Computed values

| Formula | Space group | System | Functional | Remark | Result | experiment |
|---|---|---|---|---|---|---|
| SbFeO2F2 | C2/c, No. 15 | - | PBE+U | - | mean atomic volume 13.9 A^3/atom | volume 13.15 Å³/atom (293 K, diffraction) |
| W4Se7S | Cm, No. 8 | - | GFN1-xTB (tight binding) | doubtful | average electron effective mass 0.57 m0 | - |
| GeBiGaTe4 | P2, No. 3 | - | GGA-PBE | - | mean atomic volume 34.0 A^3/atom | - |
| TiTaSi2 | P-6m2 | -3.6% biaxial strain in the (010) plane | GGA-PBEsol | - | mean atomic volume 15.1 A^3/atom | - |